Calculated properties

formula & space group & case & method & remark & result & experimental value \\
\hline
Ta3Ag & #65 & at 8 gigapascals & EAM (force field) & doubtful: it relaxed to a cell whose proportions differ from the given one's by over 8% & bulk modulus 180 GPa & - \\
alpha-CuInSe2 & - & - & HSE & - & calculated Eg 0.77 eV & band gap 1.04 eV (298 K) \\
Sc2FeCo3 & #166 & (0001) plane strained biaxially by +1.6% & GGA-PBEsol & - & unit cell dimension a 4.952 Å; ρ 6.686 g/cm^3; mean distance to the closest neighbouring atom 2.490 Å; minimum first-shell distance around Fe 2.366 Å; largest Fe–ligand distance in the first coordination shell 2.366 Å & - \\
HfTi3N2 & #99 & uniaxially strained by +2.25% along [001] & r²SCAN & - & volume 13.2 Å³/atom & - \\
C6H6Se6 & #14 & - & PBEsol+D3(BJ) & doubtful: it includes the strain energy of another functional's geometry & E_form 0.25 eV atom⁻¹ & - \\
YPt5 & #8 & at the lattice parameters of PuPt5 & PBEsol+SOC & - & density of electronic states g(E) within roughly 0.4 eV on either side of the Fermi level 0.853 states/eV per atom & - \\
LuGaAl2O6 & #123 & - & GGA-PBEsol & - & density of electronic states g(E) within roughly 0.2 eV on either side of the Fermi level 0.339 states/eV per atom & - \\
SnTe & F-43m & - & LDA & doubtful: it includes the strain energy of another functional's geometry & ΔE relative to the NiAs-type structure 327.8 meV/atom & - \\
orthorhombic-I HfO2 & #61 & - & r²SCAN & - & unit cell dimension a 5.040 Å; b-axis length 9.970 Å; lattice constant c 5.206 Å; ρ 10.69 g/cm^3; mean distance to the closest neighbouring atom 2.069 Å; minimum first-shell distance around Hf 2.035 Å & a = 5.06, b = 10.017, c = 5.228 Å (diffraction, on the paper's own axes); HfO2 (phase not stated): density 10.108 g/cm³ (X-ray diffraction) \\
BaV2PbO6 & #123 & - & SevenNet-l3i5 (machine-learned potential) & - & softest optical mode frequency at q = 0 (negative if unstable) -150.3 cm-1 & - \\
NbB & Pnma & - & GGA-PBEsol & - & E_form -0.84 eV atom⁻¹ & - \\
TiCo3Al5 & #44 & - & r²SCAN & - & density of electronic states g(E) within roughly 0.2 eV on either side of the Fermi level 0.529 states/eV per atom & - \\